Calculated properties

With PBE+D3(BJ), we obtain for Mn5SbO12 (C2/m) a highest spin magnetic moment among all atomic sites of 2.848 μB.

Calculations on SrPd₂As₂ (P4/nmm, #129) with PBEsol yield an atomic volume of 19.5 Å3/atom.

With HSE06@PBE, we obtain for a two-dimensional (2D) nanosheet of Pt₃SeS₅ (+0.75% biaxial strain in its plane) (remark: doubtful) a VBM depth below vacuum of 6.96 eV.

Calculations on Ta2TiCo9 (P-3m1) with WC yield a computed energy gap of 0.00 eV.

With PBEsol, we obtain for Ca₂AlSb (Amm2, #38) an atomic volume of 27.8 Å3/atom.

Calculations on aluminum nitride with PBEsol yield an elastic tensor component C33 of 355.5 GPa, an elastic tensor component C44 of 111.7 GPa, a Poisson's ratio from the Hill-averaged bulk and shear moduli of 0.253, a H_V (empirical estimate) of 18.09 GPa, a polycrystalline longitudinal elastic wave velocity v_l of 10.55 km s⁻¹ and a polycrystalline transverse sound velocity of 6.068 km s⁻¹. As measured, it has a C33 of 395 GPa (wurtzite), a C44 of 118 GPa, a Poisson's ratio of 0.23 (wurtzite, ceramic), a Vickers hardness of 1225 kgf/mm² (hexagonal), a longitudinal speed of sound of 10.79 km/s (ceramic, average over several tests, plate impact tests) and a transverse speed of sound of 6360 m/s.

Calculations on InB7N8 (Cmm2) (at 2 GPa) with rev-vdW-DF2 yield a computed energy gap of 2.46 eV.

With PBE, we obtain for Rh (Fd-3m) an atomic volume of 15.1 Å3/atom. In the lab, Rh (Fm-3m) shows a volume of 13.75 Å³/atom (diffraction).